Simulation summary

Q: What does DFT-r2SCAN give for TaTiCaNaO6 (#4)?
A: The mean atomic volume is 11.5 Å³/atom.

Task: estimate the r²SCAN+rVV10 result for In2IrLi (#225).
Answer: bulk modulus B 123 GPa

Q: What does r²SCAN+DMFT at 600 K with a fixed double counting, paramagnetic, with an assumed rate for phonons give for Al4Ga2Ru9Fe2Ta (#12) (double counting: fixed, bands: r2scan, kelvin: 600)?
A: The DMFT-calculated specific electrical resistance at 600 K is 196 micro-ohm cm.

Q: What does DFT-r2SCAN give for SnHfO4 (#18)?
A: The a-axis lattice thermal conductivity at 300 K (r2SCAN, phonon BTE) is 15.26 W m-1 K-1, the b-axis κl at T = 300 K obtained by solving the BTE with the r²SCAN functional is 14.65 W m-1 K-1, the lattice thermal conductivity along [001] at 300 K obtained by solving the BTE with r2SCAN force constants is 9.10 W m-1 K-1, the κ-weighted median phonon MFP (r2SCAN, BTE, 300 K) is 63.5 nm, the κL (avg., isotopically pure, 300 K, r2SCAN-BTE) is 13.16 W m-1 K-1 and the four-phonon scattering fraction for heat-carrying modes at 300 K from the Boltzmann transport equation with r2SCAN is 2.7 %.

Task: estimate the DFT-r2SCAN result for a (10-12)-oriented AlTi4C3 surface (#194).
Answer: E_surf 2.35 J/m²

Q: What does DFT-HSE06 give for orthorhombic MgSiN2 (Pna21)?
A: The magnetization M is 0.00 Bohr magnetons per atom.

Q: What does DFT-HSE06 give for Ti3Sr2O8 (#35)?
A: The theoretical energy band gap is 3.17 eV.

Q: What does r²SCAN+U give for Cr3LaO6 (#63)?
A: The maximum magnetic moment on an individual atom is 2.43 μB, the μ0M is 0.00 T and the energy of the lowest non-ferromagnetic order relative to the ferromagnetic state is -41.1 meV per magnetic atom.

Q: What does DFT-r2SCAN give for Hf3Ag4S8 (#198)?
A: The magnetization M is 0.00 Bohr magnetons per atom.

Task: estimate the DFT-r2SCAN result for WMg3N4 (#31).
Answer: G 62 GPa and elastic modulus (E) 160 GPa

Q: What does DFT-r2SCAN give for Tm9Ca4O8H4F15 (#186) (remark: 4f moments left out)?
A: The magnetization M is 0.00 Bohr magnetons per atom.

Q: What does DFT-r2SCAN give for RaTaO3 (Pm-3m)?
A: The polarization contrast in reflectance at 633 nm is 0 points.

Task: estimate the r²SCAN+rVV10 result for Ga2AgNaTe4 (#121).
Answer: ρ_calc 5.12 g/cm3, energy above the lowest-energy combination of other phases 82 meV per atom and cohesive energy 2.98 eV atom⁻¹

Task: estimate the Boltzmann equation in r²SCAN+U result for CoGaB2O6 (#148) (temperature: 300).
Answer: average κ_lat (r2SCAN+U, 300 K) 29.0 W m-1 K-1, lowest directional κL at 300 K (r2SCAN+U, phonon BTE) 26.66 W m-1 K-1, κL,max/κL,min at 300 K from the r²SCAN+U phonon BTE 1.13, r2SCAN+U BTE mode-averaged phonon linewidth normalized by frequency at 300 K 0.82 % and coherence fraction κC/κL at 300 K (r2SCAN+U, BTE) 0.89 %

Q: What does DFT-r2SCAN give for a (010)-oriented RbSbF4 surface (#40)?
A: The E_surf is 0.15 J/m².

Task: estimate the HSE06+D3 result for zinc-blende BP (F-43m).
Answer: magnetization M 0.00 Bohr magnetons per atom

Task: estimate the DFT-r2SCAN result for SnBa3Te4Br2 (#36).
Answer: magnetization M 0.00 Bohr magnetons per atom

Q: What does DFT-r2SCAN give for Mo3BaS3 (#176)?
A: The mean atomic volume is 20.7 Å³/atom.

Q: What does DFT-r2SCAN give for TiWSi4 (P6422)?
A: The ρ_calc is 7.01 g/cm3, the energy above the lowest-energy combination of other phases is 5 meV per atom, the cohesive energy is 5.64 eV atom⁻¹ and the electronic density of states at the Fermi level N(EF) is 0.37 per eV per atom.

Task: estimate the DFT-HSE06 result for Be5Se4S (P3m1).
Answer: theoretical lowest direct bandgap 4.23 eV

Task: estimate the r²SCAN+rVV10 result for the (010) surface of MgCdSb4 (F222).
Answer: E_surf 0.53 J/m²

Task: estimate the AMSET without the carriers' screening of phonons (r²SCAN's bands fitted to HSE06's, with spin-orbit coupling) result for ZnBa2N2 (#139) (temperature: 600, bands: hse06, carriers: electrons, doping: 19).
Answer: AMSET-calculated electron mobility μe at 600 K 7 cm2/V·s, AMSET electron mobility along the second-best axis at 600 K 4 cm2/V·s, relative contribution of polar optical phonons to electron scattering in the pure crystal at 600 K 96 %, intrinsic electron–polar-phonon scattering rate at 600 K 381.1 per ps, AMSET-calculated mobility at 600 K for an electron concentration of 10¹⁹ cm⁻³ 7 cm2/V·s and electrical conductivity at an electron concentration of 10¹⁹ cm⁻³ and 600 K (AMSET) 11 S/cm

Q: What does r²SCAN+rVV10 give for TaCs3Te4 (#62)?
A: The magnetization M is 0.00 Bohr magnetons per atom.

Q: What does r²SCAN+U give for Ca3Zn2V3O12 (I41/acd)?
A: The theoretical energy band gap is 0.82 eV.

Task: estimate the DFT-r2SCAN result for calcium metavanadate (#12).
Answer: ρ_calc 3.10 g/cm3, energy above the lowest-energy combination of other phases -11 meV per atom and cohesive energy 5.98 eV atom⁻¹

Task: estimate the r²SCAN+rVV10 result for Hf4Zr6Ir9AuGe2Sb8 (Cm).
Answer: bulk modulus B 166 GPa

Task: estimate the DFT-r2SCAN result for Sm4Al2O9 (P21/c).
Answer: bulk modulus B 135 GPa

Q: What does r²SCAN+rVV10 give for the (100) surface of Zr3TiO8 (I-42m)?
A: The E_surf is 1.76 J/m².

Task: estimate the r²SCAN+rVV10 result for Ru3Ti3P2S (#174).
Answer: mean atomic volume 13.5 Å³/atom

Task: estimate the a learned potential, on a structure that the potential relaxed and DFT didn't result for TaKTe3 (#62).
Answer: volume of the MLFF-optimized structure without DFT optimization 31.17 Å³/atom, energy of formation ΔEf from a machine-learned interatomic potential at the geometry optimized with that potential rather than DFT -0.632 eV atom⁻¹ and energy relative to competing phases from a machine-learning potential, on a geometry optimized with the potential but not with DFT 51 meV per atom
Measurements on TaKTe3 (P21/c) find a volume of 33.06 Å³/atom (293 K, diffraction).

Task: estimate the DFT-PBEsol result for Co6MnAs4 (#187).
Answer: average current spin polarisation with electron–phonon scattering alone 61 %, largest phonon-limited transport spin polarisation along any direction 64 %, unsigned mean current spin polarisation with phonon scattering alone 61 % and minimum eigenvalue of the electron-phonon resistivity tensor ρe-ph at 300 K 58.70 micro-ohm cm

Task: estimate the DFT-r2SCAN result for Zr5Cl4 (#164).
Answer: magnetization M 0.00 Bohr magnetons per atom